First-principles data

According to PBE, orthorhombic CaCeO7Zr2 [No. 74] (+1.5% equibiaxial strain in (100)) has a volume per atom of 14.0 Å³ per atom.

According to LDA, tetragonal PbTiO3 (lead(II) titanate) [No. 99] has a volume per atom of 12.0 Å³ per atom. As measured, it has a volume of 12.68 Å³/atom (298 K, diffraction).

According to SCAN, La3Ir2 [R-3] (remark: doubtful: it includes the strain energy of another functional's geometry) has a ΔE_f of -0.78 eV/atom.

At the PET-OMat-S (machine-learned potential) level, tetragonal N2NbTi [No. 123] shows a ΔE_f of -1.33 eV/atom.

According to MACE-MPA-0+D3(BJ) (machine-learned potential), orthorhombic Al2As2BSb [No. 44] (remark: without LO-TO splitting) has a highest-frequency Γ mode without LO–TO splitting of 443 1/cm.

According to PBEsol, Li2AgGe [Fm-3m] has a K_0 of 53 GPa.

According to PBE, tetragonal CdHgSe2 [No. 115] has a volume per atom of 30.2 Å³ per atom.

According to PBE+D3(BJ), trigonal AlNPSb [No. 156] has a calculated energy band gap of 0.00 eV.

At the PBEsol level, rhombohedral Ge2MgO6Zn [No. 146] shows a volume per atom of 9.9 Å³ per atom.

According to optB88-vdW, CdI2-type hafnium(IV) selenide has an elastic constant C33 of 37.70 GPa, an elastic constant C44 of 9.75 GPa and a Poisson's ratio (Voigt–Reuss–Hill average) of 0.232.

At the r2SCAN level, orthorhombic Mo3TaW4 [No. 65] (+1% strain applied along the [010] axis) shows a volume per atom of 16.2 Å³ per atom.

According to PBEsol, trigonal Mg2O3Zn [No. 156] (-2.4% equibiaxial strain in (0001)) has a directionally averaged hole effective mass (harmonic mean) of 0.989 m_e, a strain energy of 8.974 meV/atom and an average in-plane normal stress (+ tensile, − compressive) of -5.098 GPa.